DFT results

We ran DFT (r2SCAN) on rhombohedral WV₆N₇ (#148) and found that its density of electronic states g(E) within roughly 0.4 eV on either side of the Fermi level is 0.668 states/eV per atom. When rhombohedral Bi₂CoAlO₆ (#146) is calculated with DFT (PBEsol), the me* is 0.90 m₀. When alpha-MnAs (P63/mmc) is calculated with DFT (r2SCAN), the calculated energy band gap is 0.00 eV. Experiment gives MnAs (P63/mmc) a band gap of 0 eV (a metal, no gap). When cubic AlN (#216) is calculated with r2SCAN+D3(BJ), the volume is 10.4 A^3/atom. Measurements on AlN (P63mc) find a volume of 10.43 Å³/atom (diffraction).